We ran r²SCAN+rVV10 on C3H5F5O2S (P21/c) and found that its volume is 9.4 Å³ per atom. When it is measured, the volume is 10.64 Å³/atom (290 K, diffraction).

When Zn3MgCa3 (C2/m) is calculated with r2SCAN meta-GGA, the interband ε2 (3 eV) is 3.2 and the interband ε2 (5 eV) is 3.8.

We ran r²SCAN+rVV10 on PuAgCaCl6 (P-31c) and found that its volume is 27.0 Å³ per atom.

We ran r²SCAN shifted to the HSE06 gap on CeAg2UO2Te2 (P4mm) and found that its refractive index at 589 nm (across c) is 2.82 and its refractive index at 589 nm (along c) is 2.62.